Computed values

Crystal, Symmetry, System, Functional, Result, lab value
WTeO₆, "P2₁/c, no. 14", -, r2SCAN+rVV10, calculated bandgap energy 2.4 eV, -
ordered Hg₀.₂Zn₀.₈S, "R3m, no. 160", -, DD-r2SCANH with spin-orbit coupling, "bandgap difference (lowest direct − fundamental, DD-r2SCANH) 0.00 eV", -
Ta₃O₆N, "Cm, no. 8", -, HSE06, "minimum direct CB1–CB2 splitting near the CBM (HSE06, up to 5 eV) 0.31 eV", -
Y3AgN, Pm-3m, (110) surface, r2SCAN, surface formation energy 1.1 J/m2, -
GdIrCu, Pnma, -, r2SCAN, ρ 12.47 g/cm3; decomposition energy (negative if stable) 90 meV per atom; cohesive energy (E_coh) 5.48 eV per atom; Fermi-level density of states 0.46 per eV per atom, -
Ca5Ga2As6, Pbam, -, r2SCAN, formation energy from the elements -1.1 eV per atom, -
Ni₃CaSb₂, "C2/m, no. 12", (100) surface, PET-MAD, MLIP molecular adsorption energy of H₂ (MLIP-relaxed structures) -0.31 eV, -
HfTi4N4, I4/m, -, r2SCAN+rVV10, ρ 7.22 g/cm3; decomposition energy (negative if stable) 46 meV per atom; cohesive energy (E_coh) 6.90 eV per atom; Fermi-level density of states 0.48 per eV per atom, -
cubic In₂O₃, -, Co dopant on an In site (Co_In), "r2SCAN, against HSE06's band edges", donor CTL below the CB minimum 1.12 eV; ionisation energy of the defect's deepest level with respect to the closer band edge 1.12 eV; defect-related photoluminescence (PL) peak energy 1.03 eV; classical carrier capture barrier ΔE_b 0.59 eV, -
CsPO₃, "P2₁/c, no. 14", -, HSE06, calculated smallest direct gap 7.32 eV; bandgap calculated with spin–orbit coupling (SOC) 7.30 eV, -
ordered Cd₀.₅Zn₀.₅Te, "I-42d, no. 122", (102) surface, the study of adsorption in HSE06+D4 (starting from r2SCAN+rVV10's structures), CO adsorption energy (HSE06+D4) -0.34 eV, -
In(SH)S, Pmn21, -, "the study of doping limits (r2SCAN+rVV10, against HSE06's band edges)", n-type Fermi-level limit below E_C 0.04 eV, -
Bi₃Ni, "Im-3, no. 204", -, r2SCAN+rVV10, average volume per atom 27 Å³ per atom, -
Pt, -, (111) surface, RPBE, RPBE-calculated hydrogen adsorption energy ΔE_H* -0.33 eV; RPBE-calculated sulfur adsorption energy ΔE_S* -1.51 eV; ΔE_H* − ΔE_S* (RPBE) 1.18 eV, -
D03-ordered AlFe₃, -, (110) surface, the study of adsorption in BEEF-vdW (on RPBE's structures), BEEF-vdW ensemble spread of the O* binding energy 0.31 eV; BEEF-vdW ensemble spread of the N* binding energy 0.35 eV; spread of the difference between the N* and O* binding energies across the BEEF-vdW ensemble 0.36 eV, -
YBa₅O₆, "C2/m, no. 12", -, r2SCAN, formation energy from the elements -2.9 eV per atom, -
Rb₂TiO₈P₂, "Pnma, no. 62", -, r2SCAN, formation energy from the elements -2.7 eV per atom, -
HgAg₂GeTe₃Se, "Cm, no. 8", (010) surface, r2SCAN+rVV10, surface formation energy 0.5 J/m2, -
Cu3Au-type Cu₃Pt, -, -, r2SCAN, formation energy from the elements -0.2 eV per atom, "formation enthalpy -43.19 kJ/mol, or -0.1119 eV/atom (powder, direct synthesis calorimetry)"
Sc2C, P-3m1, -, r2SCAN, formation energy from the elements -0.6 eV per atom, -
InSc₄N₃, "P6₃/mmc, no. 194", -, r2SCAN+rVV10, elongation of the equilibrium morphology 1.17; Wulff shape flatness 1; Wulff area fraction of the main facet family 44 %; weighted surface energy of the Wulff shape 1.86 J/m2; E_f of a 5 nm nanoparticle -1.626 eV per atom; particle sphericity from the Wulff construction 0.93, -
WMn₃O₆, "R-3, no. 148", "(01-12) surface, on: cation", r2SCAN+U, adsorption energy of atomic oxygen on a metal or metalloid cation 0.88 eV, -
PdVTi₂, "Fm-3m, no. 225", (100) surface, r2SCAN, surface formation energy 2.1 J/m2, -
Tc₂TaHf, "Fm-3m, no. 225", -, r2SCAN, formation energy from the elements -0.6 eV per atom, -